DFT results

A neutral aluminum vacancy defect (next to 4 As) in InAlPAs in Pmm2, no. 25 (32-atom cell) was studied in B1WC (remark: doubtful: the moment doesn't fit the electron count, so bands are partly filled on this k-mesh), where its calculated widest gap near the Fermi level equals 0.868 eV, its calculated gap between filled and empty levels equals 0.000 eV, its net spin moment of the cell equals 1.71 μB and its largest spin moment on one atom equals 0.288 μB. A beryllium dopant on a gallium site in h-GaTe (1 in 16) was studied in r2SCAN meta-GGA, where its calculated widest gap near the Fermi level equals 0.245 eV and its calculated gap between filled and empty levels equals 0.000 eV. In the lab, GaTe (P63/mmc) shows a smallest direct gap of 1.45 eV (film, optical transmission). Within DFT (PBEsol), a strontium dopant on a rubidium site in RbKCa2Sb2 in P4mm, no. 99 (1 in 4) is found to have a calculated widest gap near the Fermi level of 1.229 eV and a calculated gap between filled and empty levels of 0.000 eV. Within HSE06+D3(BJ), Ge substituting for In (site 3 of 3) in In3Se2S in C2/m (1 in 18) is found to have a calculated widest gap near the Fermi level of 0.997 eV and a calculated gap between filled and empty levels of 0.000 eV. Within HSE06 hybrid DFT, a selenium dopant on a phosphorus site (next to 2 Al and 2 B) in AlB2P2As in C2, no. 5 (1 in 12) is found to have a calculated widest gap near the Fermi level of 0.576 eV, a calculated gap between filled and empty levels of 0.576 eV, a net spin moment of the cell of 1 μB and a largest spin moment on one atom of 0.279 μB. Within r2SCAN meta-GGA, the neutral lithium interstitial in α-CaB2H8 in Fddd, no. 70 (44-atom cell) is found to have a calculated widest gap near the Fermi level of 5.392 eV and a calculated gap between filled and empty levels of 0.000 eV. A phosphorus dopant on an oxygen site (5-fold site) in palmierite-type Sr3V2O8 (1 in 32) was studied in HISS, where its calculated widest gap near the Fermi level equals 2.254 eV, its calculated gap between filled and empty levels equals 2.254 eV, its net spin moment of the cell equals 1 μB and its largest spin moment on one atom equals 0.435 μB. Experimentally, undoped Sr3V2O8 (R-3m) has a band gap of 3.75 eV (powder, UV-vis diffuse reflectance). Within DD-RSH-CAM, a neutral Sc vacancy (site 1 of 2) in Sc2S3 in C2/c (30-atom cell) is found to have a calculated widest gap near the Fermi level of 1.437 eV, a calculated gap between filled and empty levels of 0.000 eV, a net spin moment of the cell of 1 μB and a largest spin moment on one atom of 0.330 μB. As measured, undoped Sc2S3 (Fddd) has a band gap of 2.8 eV. Ca3Mg2Cu2As4 in P-3m1, no. 164 was studied in r2SCAN0, where its calculated widest gap near the Fermi level equals 1.831 eV and its calculated gap between filled and empty levels equals 1.831 eV. A platinum dopant on a gallium site (site 1 of 2) in gamma-GaSe in R3m, no. 160 (1 in 14) was studied in HSE06+D3(BJ) (remark: doubtful), where its calculated widest gap near the Fermi level equals 0.545 eV. Experimentally, undoped GaSe (R3m) has a band gap of 2.0 eV. A neutral gallium vacancy defect (site 1 of 5) in Ga7AlP8 in Pm, no. 6 (32-atom cell) was studied in PBEsol+D3(BJ) (remark: doubtful: the moment doesn't fit the electron count, so bands are partly filled on this k-mesh), where its calculated widest gap near the Fermi level equals 1.150 eV and its calculated gap between filled and empty levels equals 0.000 eV. Within WC, AgBi2O3F in P21/m, no. 11 is found to have a calculated widest gap near the Fermi level of 1.477 eV and a calculated gap between filled and empty levels of 1.477 eV.